{"compound": "gallium aluminum antimonide (GaAl₄Sb₅)", "space_group": "No. 119", "method": "r2SCAN0", "calculated smallest direct gap [eV]": 2.213, "measured": "Al0.8Ga0.2Sb (alloy, F-43m): band gap = 1.49 eV (300 K, cast ingot, p-type 8.6e17 to 2.8e18 cm-3, optical)"}
{"compound": "cubic KO₃Ta", "system": "+3.6% shear strain between [110] and [001]", "method": "HSE", "calculated smallest direct gap [eV]": 4.026, "measured": "unstrained KO3Ta (Pm-3m): smallest direct gap = 4.35 eV (single crystal, spectroscopic ellipsometry)"}
{"compound": "calcium tantalum niobium oxide (CaTaNbO₆)", "space_group": "No. 8", "method": "GGA-PBEsol", "calculated smallest direct gap [eV]": 3.816}
{"compound": "alpha-AgGaO₂", "system": "+2% uniaxial strain along [11-20]", "method": "LDA", "calculated smallest direct gap [eV]": 2.019, "measured": "unstrained AgGaO2 (β, Pna21): band gap = 2.1 eV"}
{"compound": "magnesium zinc oxide (MgZn₃O₄)", "space_group": "No. 166", "method": "HSE", "calculated smallest direct gap [eV]": 3.405, "measured": "MgZn3O4 (alloy, P63mc): band gap = 3.83 eV (film, optical absorption)"}
{"compound": "magnesium calcium oxide (Mg₃CaO₄)", "space_group": "No. 47", "method": "TASK", "calculated smallest direct gap [eV]": 6.679}
{"compound": "half-Heusler TiPtGe", "space_group": "F-43m", "system": "+2% uniaxial strain along [001], other dimensions held", "method": "DSH", "calculated smallest direct gap [eV]": 2.356}
{"compound": "magnesium mercury sulfide (MgHgS₂)", "space_group": "No. 31", "system": "on the lattice of MgHgSe2", "method": "HSE", "calculated smallest direct gap [eV]": 2.389}